r²SCAN+rVV10 gives NaInTe2 (I-42d) a volume of 37.2 Å³/atom. Measurements on NaInTe2 (I4/mcm) find a volume of 31.53 Å³/atom (diffraction).
DFT-PBEsol predicts that bismuth tantalate (C2/c) (temperature: 300) has a lattice thermal conductivity in its best direction at 300 K by the Boltzmann equation in PBEsol of 3.86 W/(m K), a lattice thermal conductivity in its worst direction at 300 K by the Boltzmann equation in PBEsol of 2.33 W/(m K), a ratio of the best direction's lattice thermal conductivity to the worst's at 300 K by the Boltzmann equation in PBEsol of 1.65, a mean lattice thermal conductivity with one isotope of each element at 300 K by the Boltzmann equation in PBEsol of 2.86 W/(m K), a mean width of the phonons, as a share of their frequency, in PBEsol at 300 K of 3.7 % and a free path beyond which half of the heat is carried at 300 K by the Boltzmann equation in PBEsol of 14.3 nm.
DFT-PBEsol predicts that Ba$_{3}$Ca$_{4}$Pt (R$\bar{3}$m) has a magnetic moment of 0.00 μB/atom.
r²SCAN+U gives Co3O4 (Fd-3m) a volume of 9.4 Å³/atom. Experimentally, it has a volume of 9.37 Å³/atom (diffraction).